Relaxed structures from a DFT study of Pt on Ta's site in SrBi2Ta2O9 (Cmc21)

They can include metastable forms and reference structures, such as a clean host or a free molecule. Learned potentials proposed many of the starting structures, and made any amorphous part.

A periodic cell (Bi36O162PtSr18Ta35, charge -2, atomic moments summing to 1 μB), relaxed in r2SCAN:
252
Lattice="12.5713 8.3291 0 12.5713 -8.3291 0 0 0 -16.6749" pbc="T T T"
Bi 7.532 -1.222 -16.313
Bi 17.612 -1.225 -16.303
Bi 20.109 1.574 -16.268
Bi 7.542 4.333 -16.333
Bi 17.577 4.355 -16.311
Bi 4.95 1.566 -16.122
O 22.839 0.098 -15.554
O 10.437 -2.674 -15.534
O 14.685 -2.673 -15.518
O 2.22 0.03 -15.494
O 14.682 2.846 -15.509
O 10.447 2.862 -15.519
O 10.803 -5.475 -15.379
O 14.334 -5.475 -15.386
O 10.881 0.062 -15.391
O 14.245 0.06 -15.396
O 10.86 5.624 -15.389
O 14.252 5.585 -15.405
O 6.269 -2.667 -15.113
O 18.876 -2.653 -15.138
O 6.287 0.079 -15.097
O 18.858 0.105 -15.105
O 6.357 2.893 -15.103
O 18.81 2.891 -15.109
O 12.332 -7.272 -14.124
O 12.564 -1.655 -14.079
O 8.626 -0.988 -14.091
O 16.509 -0.981 -14.107
O 21.099 1.831 -14.129
O 12.56 3.921 -14.078
O 8.62 4.559 -14.092
O 16.508 4.566 -14.102
Pt 14.628 -6.934 -14.022
Sr 12.572 -4.199 -13.979
Ta 10.47 -1.376 -14.007
Ta 14.666 -1.374 -14.005
Sr 12.566 1.407 -13.983
Ta 22.978 1.377 -13.986
O 4.254 1.807 -14.029
Ta 10.464 4.185 -14.006
Ta 14.665 4.183 -14.009
Sr 12.597 6.954 -13.981
Bi 17.546 -4.439 -13.53
Bi 7.523 -4.34 -13.532
Bi 20.104 -1.584 -13.511
Bi 5.012 -1.534 -13.505
Bi 7.541 1.215 -13.518
Bi 17.59 1.216 -13.525
O 10.441 -2.861 -12.742
O 14.689 -2.826 -12.713
O 2.165 -0.087 -12.677
O 22.866 -0.103 -12.728
O 10.442 2.695 -12.739
O 14.681 2.697 -12.739
O 10.811 -5.618 -12.599
O 14.242 -5.571 -12.593
O 10.883 -0.056 -12.613
O 14.243 -0.041 -12.623
O 10.866 5.497 -12.609
O 14.258 5.486 -12.61
O 6.283 -2.85 -12.319
O 18.846 -2.845 -12.284
O 6.275 -0.085 -12.309
O 18.863 -0.08 -12.327
O 6.34 2.712 -12.283
O 18.824 2.697 -12.323
O 16.524 -4.566 -11.306
O 8.596 -4.533 -11.306
Ta 14.664 -4.217 -11.259
O 12.547 -3.925 -11.297
O 3.955 -1.8 -11.301
O 21.181 -1.809 -11.268
Ta 2.106 -1.363 -11.271
O 8.628 0.989 -11.319
O 16.508 0.998 -11.334
O 12.564 1.648 -11.296
O 12.54 7.197 -11.317
Sr 12.59 -6.942 -11.244
Ta 10.451 -4.178 -11.227
Sr 12.577 -1.412 -11.208
Ta 23.024 -1.401 -11.221
Ta 10.473 1.378 -11.225
Ta 14.665 1.377 -11.231
Sr 12.57 4.168 -11.199
Bi 17.614 -1.235 -10.765
Bi 5.036 1.561 -10.765
Bi 7.528 4.34 -10.768
Bi 17.583 4.36 -10.752
Bi 7.543 -1.221 -10.742
Bi 20.093 1.572 -10.745
O 10.441 -2.69 -9.959
O 23.02 0.08 -9.956
O 14.687 2.849 -9.954
O 10.443 2.856 -9.954
O 14.666 -2.71 -9.948
O 2.088 0.049 -9.907
O 10.866 -5.495 -9.833
O 14.257 -5.502 -9.821
O 10.881 0.056 -9.835
O 14.257 0.05 -9.844
O 10.871 5.603 -9.826
O 14.249 5.602 -9.842
O 18.868 0.081 -9.554
O 6.297 -2.689 -9.541
O 18.824 -2.703 -9.532
O 6.269 0.083 -9.548
O 6.294 2.856 -9.535
O 18.826 2.865 -9.541
O 12.558 -7.18 -8.513
Ta 10.47 -6.925 -8.452
Ta 14.667 -6.927 -8.453
O 12.561 -1.635 -8.516
Ta 14.67 -1.387 -8.465
O 8.622 -0.997 -8.55
O 16.515 -1.007 -8.549
O 3.942 1.769 -8.542
O 21.19 1.778 -8.549
O 12.565 3.916 -8.517
Ta 14.661 4.201 -8.467
O 8.618 4.553 -8.508
O 16.514 4.56 -8.545
Sr 12.573 -4.154 -8.434
Ta 10.47 -1.372 -8.449
Sr 12.576 1.402 -8.425
Ta 10.462 4.182 -8.444
Sr 12.578 6.959 -8.441
Bi 7.528 -4.346 -7.969
Bi 17.598 -4.348 -7.979
Bi 5.027 -1.567 -7.965
Bi 20.105 -1.58 -7.971
Bi 7.53 1.214 -7.974
Bi 17.593 1.199 -7.972
O 10.446 -2.856 -7.182
O 14.681 -2.849 -7.169
O 23.019 -0.079 -7.182
O 10.455 2.694 -7.177
O 14.676 2.71 -7.179
O 10.868 -5.606 -7.054
O 14.255 -5.603 -7.051
O 2.105 -0.059 -7.148
O 10.872 -0.054 -7.055
O 14.263 -0.05 -7.067
O 10.881 5.499 -7.053
O 14.261 5.508 -7.059
O 6.292 -2.871 -6.77
O 18.83 -2.872 -6.768
O 6.266 -0.091 -6.773
O 18.866 -0.098 -6.773
O 6.295 2.684 -6.771
O 18.833 2.679 -6.773
O 8.619 -4.553 -5.77
O 16.511 -4.554 -5.77
O 3.94 -1.773 -5.769
O 21.194 -1.775 -5.773
O 8.62 1.003 -5.771
O 16.516 1.008 -5.779
Ta 10.468 -4.174 -5.671
Ta 14.666 -4.179 -5.672
O 12.563 -3.916 -5.743
Sr 12.577 -1.394 -5.652
Ta 10.466 1.379 -5.669
Ta 14.668 1.383 -5.68
O 12.566 1.633 -5.743
Sr 12.573 4.154 -5.65
Ta 10.469 6.932 -5.673
Ta 14.663 6.935 -5.668
O 12.566 7.191 -5.741
Sr 12.569 -6.948 -5.649
Bi 7.535 -1.202 -5.176
Bi 17.593 -1.211 -5.186
Bi 5.022 1.566 -5.186
Bi 20.1 1.568 -5.19
Bi 7.527 4.339 -5.187
Bi 17.59 4.346 -5.184
O 10.453 -2.692 -4.409
O 14.681 -2.701 -4.396
O 2.105 0.071 -4.384
O 23.024 0.089 -4.409
O 10.453 2.859 -4.401
O 14.677 2.854 -4.397
O 10.873 -5.49 -4.273
O 14.258 -5.497 -4.275
O 10.876 0.057 -4.279
O 14.267 0.055 -4.285
O 10.876 5.613 -4.278
O 14.254 5.606 -4.279
O 6.291 -2.68 -3.993
O 18.835 -2.678 -4.002
O 6.263 0.101 -3.993
O 18.859 0.1 -3.997
O 6.292 2.868 -3.998
O 18.833 2.871 -3.998
O 12.566 -7.176 -2.969
O 12.57 -1.633 -2.973
O 8.625 -1.022 -3.005
O 16.513 -1.005 -2.994
O 3.939 1.764 -3.004
O 21.194 1.775 -2.998
O 12.563 3.915 -2.967
O 16.509 4.548 -2.997
O 8.622 4.558 -2.997
Ta 10.471 -6.924 -2.888
Ta 14.661 -6.925 -2.883
Sr 12.571 -4.152 -2.856
Ta 10.469 -1.376 -2.893
Ta 14.665 -1.378 -2.889
Sr 12.573 1.401 -2.875
Ta 10.47 4.187 -2.888
Ta 14.66 4.19 -2.882
Sr 12.569 6.96 -2.856
Bi 17.592 -4.357 -2.379
Bi 7.529 -4.339 -2.406
Bi 5.026 -1.551 -2.4
Bi 20.106 -1.562 -2.414
Bi 7.519 1.233 -2.378
Bi 17.592 1.216 -2.4
O 10.471 -2.859 -1.629
O 14.67 -2.848 -1.614
O 2.093 -0.073 -1.613
O 23.032 -0.092 -1.645
O 10.444 2.697 -1.624
O 14.677 2.703 -1.617
O 10.872 -5.615 -1.486
O 14.272 -5.599 -1.496
O 10.875 -0.055 -1.5
O 14.255 -0.05 -1.503
O 10.887 5.497 -1.499
O 14.248 5.507 -1.499
O 6.29 -2.875 -1.213
O 18.829 -2.861 -1.22
O 6.293 -0.134 -1.226
O 18.859 -0.1 -1.219
O 6.311 2.704 -1.21
O 18.826 2.691 -1.22
O 21.189 -1.796 -0.276
O 8.602 -4.526 -0.232
O 16.537 -4.51 -0.207
O 12.565 -3.939 -0.152
O 3.948 -1.79 -0.244
O 8.624 0.998 -0.208
O 16.508 1.009 -0.221
O 12.563 1.645 -0.191
Ta 10.454 -4.178 -0.101
Ta 14.677 -4.184 -0.086
Ta 2.105 -1.369 -0.081
Sr 12.569 -1.409 -0.086
Ta 23.021 -1.381 -0.107
Ta 10.472 1.378 -0.112
Ta 14.662 1.376 -0.111
Sr 12.566 4.165 -0.086
O 12.55 7.224 -0.137
Sr 12.581 -6.923 -0.02

A periodic cell (Bi36O162PtSr18Ta35, atomic moments summing to 0.9 μB), relaxed in r2SCAN with forces of up to 0.14 eV/Å left:
252
Lattice="12.5713 8.3291 0 12.5713 -8.3291 0 0 0 -16.6749" pbc="T T T"
Bi 7.522 -1.203 -16.295
Bi 17.585 -1.206 -16.299
Bi 4.992 1.562 -16.318
Bi 20.085 1.563 -16.323
Bi 7.515 4.33 -16.29
Bi 17.588 4.348 -16.302
O 10.452 -2.703 -15.516
O 14.689 -2.693 -15.514
O 2.179 0.05 -15.494
O 23.03 0.082 -15.516
O 14.686 2.847 -15.515
O 10.453 2.854 -15.52
O 10.878 -5.512 -15.393
O 14.266 -5.498 -15.388
O 10.871 0.051 -15.402
O 14.258 0.054 -15.405
O 10.873 5.605 -15.398
O 14.267 5.587 -15.407
O 6.288 -2.681 -15.101
O 18.816 -2.692 -15.097
O 6.244 0.099 -15.1
O 18.862 0.092 -15.109
O 6.251 2.856 -15.092
O 18.836 2.872 -15.111
O 12.593 -7.222 -14.066
O 12.567 -1.632 -14.083
O 8.617 -0.998 -14.11
O 16.515 -0.994 -14.114
O 3.894 1.789 -14.062
O 21.17 1.759 -14.088
O 12.567 3.92 -14.081
O 8.615 4.546 -14.111
O 16.518 4.553 -14.108
Pt 14.582 -6.921 -14.038
Sr 12.573 -4.153 -13.988
Ta 10.468 -1.372 -14.009
Ta 14.666 -1.368 -14.01
Sr 12.567 1.402 -13.99
Ta 22.997 1.409 -14.012
Ta 10.466 4.179 -14.011
Ta 14.669 4.179 -14.011
Sr 12.583 6.941 -13.997
Bi 7.517 -4.322 -13.519
Bi 17.58 -4.329 -13.49
Bi 5.008 -1.56 -13.514
Bi 20.102 -1.565 -13.524
Bi 7.528 1.213 -13.528
Bi 17.593 1.216 -13.521
O 10.451 -2.854 -12.741
O 14.689 -2.825 -12.723
O 2.149 -0.057 -12.712
O 23.025 -0.077 -12.747
O 10.45 2.695 -12.744
O 14.684 2.699 -12.738
O 10.868 -5.607 -12.628
O 14.23 -5.578 -12.618
O 10.872 -0.054 -12.62
O 14.258 -0.042 -12.626
O 10.871 5.499 -12.624
O 14.268 5.501 -12.627
O 6.291 -2.862 -12.326
O 18.827 -2.874 -12.329
O 6.26 -0.089 -12.326
O 18.864 -0.093 -12.328
O 6.286 2.68 -12.326
O 18.831 2.69 -12.326
O 8.617 -4.547 -11.333
O 16.524 -4.542 -11.331
Ta 14.665 -4.197 -11.253
O 12.568 -3.922 -11.305
O 3.95 -1.781 -11.331
O 21.19 -1.775 -11.344
Ta 2.101 -1.368 -11.265
O 8.619 1.004 -11.334
O 16.515 1.001 -11.332
O 12.568 1.637 -11.301
O 12.567 7.184 -11.314
Sr 12.586 -6.948 -11.235
Ta 10.466 -4.176 -11.232
Sr 12.572 -1.399 -11.211
Ta 10.468 1.378 -11.231
Ta 14.667 1.379 -11.232
Sr 12.575 4.164 -11.213
Ta 10.468 6.931 -11.236
Bi 7.537 -1.207 -10.742
Bi 17.587 -1.204 -10.733
Bi 5.018 1.563 -10.738
Bi 20.107 1.575 -10.738
Bi 7.542 4.341 -10.731
Bi 17.587 4.351 -10.737
O 10.45 -2.7 -9.961
O 14.681 -2.713 -9.958
O 23.024 0.077 -9.963
O 10.45 2.855 -9.961
O 14.685 2.856 -9.959
O 2.104 0.061 -9.927
O 14.275 5.617 -9.857
O 10.874 -5.502 -9.847
O 14.272 -5.502 -9.836
O 14.264 0.049 -9.847
O 10.873 0.054 -9.842
O 10.87 5.608 -9.846
O 6.297 -2.679 -9.546
O 18.84 -2.679 -9.548
O 6.268 0.097 -9.547
O 18.866 0.097 -9.546
O 6.296 2.87 -9.545
O 18.836 2.875 -9.543
O 8.621 -0.999 -8.553
O 16.517 -1.003 -8.554
O 21.194 1.778 -8.556
O 8.62 4.553 -8.558
O 12.568 -7.181 -8.521
Ta 10.472 -6.926 -8.456
Ta 14.669 -6.924 -8.45
O 12.569 -1.634 -8.525
Ta 10.47 -1.372 -8.452
Ta 14.668 -1.381 -8.46
O 3.948 1.777 -8.546
O 12.569 3.929 -8.533
Ta 10.472 4.182 -8.454
Ta 14.667 4.196 -8.463
O 16.519 4.557 -8.549
Sr 12.573 -4.155 -8.434
Sr 12.574 1.402 -8.432
Sr 12.575 6.956 -8.44
Bi 7.539 -4.339 -7.965
Bi 17.595 -4.339 -7.96
Bi 5.024 -1.561 -7.963
Bi 20.11 -1.558 -7.962
Bi 7.54 1.214 -7.962
Bi 17.596 1.218 -7.962
O 10.452 -2.853 -7.18
O 14.684 -2.851 -7.174
O 2.11 -0.066 -7.162
O 23.023 -0.077 -7.182
O 10.457 2.701 -7.182
O 14.68 2.709 -7.183
O 10.871 -5.604 -7.063
O 14.262 -5.601 -7.057
O 10.874 -0.053 -7.061
O 14.269 -0.053 -7.066
O 10.872 5.5 -7.062
O 14.264 5.508 -7.065
O 6.298 -2.865 -6.769
O 18.839 -2.865 -6.766
O 6.27 -0.09 -6.766
O 18.868 -0.089 -6.767
O 6.299 2.687 -6.765
O 18.84 2.686 -6.767
O 8.62 -4.551 -5.769
O 16.519 -4.55 -5.769
O 3.946 -1.776 -5.769
O 21.193 -1.775 -5.773
O 8.624 1.005 -5.771
O 16.518 1.007 -5.772
Sr 12.569 -6.95 -5.651
Ta 10.469 -4.176 -5.673
Ta 14.669 -4.178 -5.673
O 12.568 -3.919 -5.741
Sr 12.574 -1.396 -5.652
Ta 10.472 1.378 -5.673
Ta 14.669 1.383 -5.678
O 12.57 1.632 -5.744
Ta 10.471 6.931 -5.674
Ta 14.669 6.933 -5.671
O 12.568 7.184 -5.742
Sr 12.573 4.158 -5.65
Bi 7.539 -1.211 -5.184
Bi 17.598 -1.209 -5.186
Bi 5.027 1.566 -5.184
Bi 20.112 1.568 -5.185
Bi 7.538 4.346 -5.184
Bi 17.598 4.343 -5.187
O 10.452 -2.699 -4.399
O 14.684 -2.704 -4.393
O 2.114 0.071 -4.388
O 23.023 0.078 -4.4
O 10.457 2.855 -4.4
O 14.683 2.855 -4.397
O 10.871 -5.5 -4.281
O 14.265 -5.502 -4.282
O 10.875 0.052 -4.281
O 14.269 0.053 -4.283
O 10.873 5.606 -4.282
O 14.264 5.604 -4.281
O 6.299 -2.686 -3.988
O 18.837 -2.683 -3.986
O 6.27 0.094 -3.989
O 18.868 0.094 -3.988
O 6.297 2.872 -3.986
O 18.84 2.87 -3.989
O 12.569 -7.186 -2.962
O 12.571 -1.636 -2.962
O 8.622 -1.003 -2.987
O 16.518 -1.001 -2.989
O 3.948 1.777 -2.987
O 21.193 1.775 -2.987
O 12.57 3.926 -2.957
O 16.52 4.549 -2.992
O 8.62 4.554 -2.99
Ta 10.47 -6.927 -2.893
Ta 14.669 -6.924 -2.889
Sr 12.57 -4.155 -2.873
Ta 10.471 -1.374 -2.893
Ta 14.668 -1.373 -2.893
Sr 12.572 1.402 -2.873
Ta 10.469 4.182 -2.893
Ta 14.669 4.187 -2.887
Sr 12.573 6.952 -2.866
Bi 7.536 -4.336 -2.414
Bi 17.595 -4.341 -2.412
Bi 5.021 -1.569 -2.403
Bi 20.107 -1.569 -2.399
Bi 7.532 1.211 -2.401
Bi 17.594 1.212 -2.411
O 10.46 -2.86 -1.618
O 14.695 -2.854 -1.61
O 2.111 -0.068 -1.61
O 23.024 -0.08 -1.62
O 10.45 2.696 -1.626
O 14.683 2.701 -1.621
O 10.879 -5.609 -1.499
O 14.262 -5.599 -1.506
O 10.873 -0.055 -1.502
O 14.262 -0.054 -1.504
O 10.873 5.502 -1.501
O 14.278 5.51 -1.496
O 6.299 -2.871 -1.209
O 18.833 -2.87 -1.205
O 6.258 -0.091 -1.208
O 18.866 -0.088 -1.209
O 6.284 2.68 -1.205
O 18.837 2.684 -1.216
O 8.623 -4.558 -0.211
O 16.514 -4.565 -0.21
O 12.575 -3.929 -0.171
O 3.954 -1.782 -0.225
O 21.192 -1.782 -0.204
O 8.618 1.003 -0.212
O 16.515 0.999 -0.218
O 12.567 1.635 -0.189
O 12.574 7.187 -0.172
Sr 12.581 -6.951 -0.088
Ta 10.468 -4.18 -0.113
Ta 14.666 -4.177 -0.107
Ta 2.107 -1.38 -0.094
Sr 12.569 -1.398 -0.091
Ta 10.467 1.378 -0.116
Ta 14.666 1.378 -0.115
Sr 12.572 4.159 -0.094
Ta 10.469 6.929 -0.111

A periodic cell (Bi36O162PtSr18Ta35, charge +2, atomic moments summing to 0.9 μB), relaxed in r2SCAN with forces of up to 0.13 eV/Å left:
252
Lattice="12.5713 8.3291 0 12.5713 -8.3291 0 0 0 -16.6749" pbc="T T T"
Bi 5.049 1.576 -16.379
Bi 20.055 1.562 -16.356
Bi 7.525 -1.205 -16.288
Bi 17.57 -1.199 -16.299
Bi 7.527 4.354 -16.281
Bi 17.583 4.353 -16.304
O 10.463 -2.721 -15.506
O 14.693 -2.701 -15.519
O 2.156 0.074 -15.511
O 23.065 0.079 -15.494
O 10.45 2.848 -15.515
O 14.687 2.846 -15.516
O 10.871 -5.531 -15.387
O 14.235 -5.498 -15.378
O 10.864 0.043 -15.405
O 14.262 0.05 -15.402
O 10.869 5.601 -15.4
O 14.274 5.595 -15.404
O 6.287 -2.683 -15.098
O 18.814 -2.689 -15.081
O 6.247 0.106 -15.107
O 18.856 0.092 -15.113
O 6.259 2.859 -15.104
O 18.825 2.866 -15.115
O 12.654 -7.229 -14.061
O 12.568 -1.629 -14.084
O 8.611 -1.016 -14.123
O 16.519 -1.006 -14.119
O 3.832 1.741 -14.094
O 21.141 1.72 -14.054
O 12.567 3.926 -14.084
O 8.611 4.553 -14.121
O 16.522 4.556 -14.103
Pt 14.576 -6.931 -14.043
Sr 12.561 -4.147 -13.989
Ta 10.464 -1.377 -14.012
Ta 14.665 -1.377 -14.013
Sr 12.565 1.397 -13.992
Ta 22.947 1.413 -14.014
Ta 10.462 4.174 -14.011
Ta 14.67 4.176 -14.012
Sr 12.574 6.918 -13.996
Bi 7.497 -4.311 -13.529
Bi 17.625 -4.276 -13.506
Bi 4.994 -1.562 -13.509
Bi 20.105 -1.536 -13.526
Bi 7.525 1.218 -13.524
Bi 17.593 1.221 -13.521
O 10.46 -2.856 -12.736
O 14.684 -2.846 -12.737
O 2.172 -0.073 -12.741
O 23.059 -0.065 -12.747
O 10.451 2.699 -12.739
O 14.682 2.693 -12.74
O 10.878 -5.619 -12.64
O 14.231 -5.611 -12.622
O 10.862 -0.057 -12.623
O 14.266 -0.051 -12.623
O 10.866 5.5 -12.625
O 14.268 5.493 -12.624
O 6.289 -2.861 -12.328
O 18.834 -2.861 -12.337
O 6.25 -0.088 -12.331
O 18.868 -0.085 -12.328
O 6.277 2.679 -12.347
O 18.818 2.699 -12.325
O 16.517 -4.55 -11.358
O 8.619 -4.553 -11.342
O 12.575 -3.943 -11.319
O 3.952 -1.787 -11.343
O 21.191 -1.756 -11.35
Ta 2.095 -1.38 -11.256
O 8.611 1.008 -11.337
O 16.517 1 -11.325
O 12.564 1.627 -11.305
O 12.582 7.188 -11.328
Sr 12.573 -6.947 -11.214
Ta 10.462 -4.181 -11.236
Ta 14.662 -4.189 -11.246
Sr 12.568 -1.404 -11.216
Ta 10.465 1.373 -11.233
Ta 14.663 1.373 -11.234
Sr 12.574 4.155 -11.216
Ta 10.469 6.93 -11.239
Bi 7.529 -1.203 -10.742
Bi 17.587 -1.194 -10.728
Bi 5.021 1.574 -10.729
Bi 20.099 1.58 -10.746
Bi 7.55 4.344 -10.713
Bi 17.583 4.351 -10.737
O 10.462 -2.713 -9.96
O 14.684 -2.716 -9.966
O 23.038 0.072 -9.961
O 10.453 2.851 -9.96
O 14.679 2.853 -9.96
O 10.87 -5.508 -9.853
O 2.108 0.071 -9.945
O 10.877 5.611 -9.854
O 14.279 5.62 -9.854
O 14.275 -5.5 -9.837
O 10.867 0.047 -9.847
O 14.263 0.046 -9.847
O 6.297 -2.679 -9.547
O 18.84 -2.672 -9.549
O 6.261 0.097 -9.543
O 18.866 0.103 -9.543
O 6.301 2.877 -9.545
O 18.831 2.876 -9.541
O 8.617 -1.008 -8.564
O 16.516 -1.003 -8.567
O 3.951 1.776 -8.554
O 21.188 1.773 -8.562
O 8.623 4.557 -8.581
O 16.52 4.551 -8.555
O 12.57 -7.176 -8.521
Ta 10.465 -6.928 -8.457
Ta 14.668 -6.928 -8.455
O 12.569 -1.635 -8.528
Ta 10.468 -1.376 -8.455
Ta 14.663 -1.382 -8.46
O 12.568 3.931 -8.535
Ta 10.478 4.179 -8.457
Ta 14.668 4.186 -8.461
Sr 12.568 -4.159 -8.434
Sr 12.57 1.397 -8.436
Sr 12.575 6.955 -8.435
Bi 7.535 -4.337 -7.964
Bi 17.597 -4.337 -7.953
Bi 5.024 -1.561 -7.964
Bi 20.105 -1.55 -7.96
Bi 7.541 1.212 -7.957
Bi 17.593 1.223 -7.96
O 10.452 -2.851 -7.176
O 14.682 -2.854 -7.178
O 2.112 -0.073 -7.171
O 23.022 -0.073 -7.178
O 10.455 2.705 -7.18
O 14.681 2.705 -7.182
O 10.862 -5.604 -7.067
O 14.271 -5.605 -7.059
O 10.867 -0.053 -7.068
O 14.273 -0.056 -7.068
O 10.865 5.503 -7.068
O 14.268 5.502 -7.066
O 6.299 -2.866 -6.768
O 18.838 -2.863 -6.767
O 6.266 -0.094 -6.766
O 18.867 -0.084 -6.767
O 6.301 2.686 -6.763
O 18.833 2.69 -6.766
O 8.614 -4.549 -5.771
O 16.521 -4.549 -5.766
O 3.949 -1.777 -5.77
O 21.187 -1.774 -5.772
O 8.621 1.002 -5.772
O 16.517 1.004 -5.769
Sr 12.566 -6.951 -5.655
Ta 10.465 -4.179 -5.674
Ta 14.667 -4.181 -5.674
O 12.565 -3.928 -5.743
Sr 12.568 -1.399 -5.655
Ta 10.47 1.375 -5.673
Ta 14.665 1.378 -5.677
O 12.568 1.625 -5.748
Sr 12.571 4.155 -5.652
Ta 10.468 6.928 -5.674
Ta 14.669 6.929 -5.673
O 12.566 7.179 -5.745
Bi 7.537 -1.216 -5.191
Bi 17.592 -1.208 -5.191
Bi 5.032 1.565 -5.183
Bi 20.106 1.567 -5.185
Bi 7.541 4.347 -5.187
Bi 17.593 4.344 -5.192
O 10.451 -2.707 -4.391
O 14.677 -2.707 -4.392
O 2.11 0.073 -4.398
O 23.023 0.069 -4.392
O 10.458 2.85 -4.396
O 14.681 2.851 -4.396
O 10.863 -5.506 -4.283
O 14.267 -5.504 -4.284
O 10.869 0.046 -4.283
O 14.267 0.047 -4.284
O 10.87 5.602 -4.286
O 14.266 5.604 -4.282
O 6.301 -2.693 -3.989
O 18.83 -2.688 -3.985
O 6.271 0.089 -3.987
O 18.865 0.09 -3.989
O 6.298 2.874 -3.981
O 18.83 2.869 -3.989
O 12.567 -7.182 -2.96
O 12.57 -1.64 -2.954
O 8.616 -0.997 -2.978
O 16.517 -1.003 -2.995
O 3.949 1.778 -2.991
O 21.184 1.771 -2.99
O 12.57 3.933 -2.955
O 8.618 4.556 -2.994
O 16.518 4.556 -2.994
Ta 10.461 -6.929 -2.894
Ta 14.668 -6.927 -2.895
Sr 12.566 -4.162 -2.878
Ta 10.468 -1.376 -2.892
Ta 14.666 -1.376 -2.895
Sr 12.568 1.401 -2.873
Ta 10.468 4.18 -2.893
Ta 14.666 4.181 -2.892
Sr 12.571 6.95 -2.873
Bi 7.522 -4.33 -2.422
Bi 17.601 -4.329 -2.435
Bi 5.006 -1.577 -2.408
Bi 20.099 -1.567 -2.404
Bi 7.543 1.192 -2.415
Bi 17.581 1.206 -2.423
O 10.461 -2.857 -1.607
O 14.709 -2.865 -1.608
O 2.109 -0.073 -1.617
O 23.027 -0.071 -1.605
O 10.451 2.702 -1.62
O 14.682 2.698 -1.621
O 10.87 -5.607 -1.501
O 14.267 -5.607 -1.506
O 10.871 -0.055 -1.505
O 14.265 -0.06 -1.504
O 10.864 5.51 -1.5
O 14.28 5.509 -1.494
O 6.293 -2.864 -1.214
O 18.836 -2.875 -1.208
O 6.228 -0.063 -1.196
O 18.864 -0.077 -1.206
O 6.28 2.668 -1.214
O 18.82 2.687 -1.222
O 8.618 -4.555 -0.206
O 16.507 -4.595 -0.197
O 12.583 -3.949 -0.167
O 3.951 -1.778 -0.229
O 21.185 -1.77 -0.181
O 8.613 1 -0.221
O 16.515 0.988 -0.216
O 12.566 1.627 -0.186
O 12.578 7.183 -0.17
Sr 12.569 -6.953 -0.111
Ta 10.458 -4.184 -0.117
Ta 14.668 -4.178 -0.117
Sr 12.565 -1.403 -0.092
Ta 10.463 1.374 -0.117
Ta 14.664 1.372 -0.114
Sr 12.571 4.154 -0.096
Ta 10.465 6.926 -0.11
Ta 14.67 6.936 -0.107
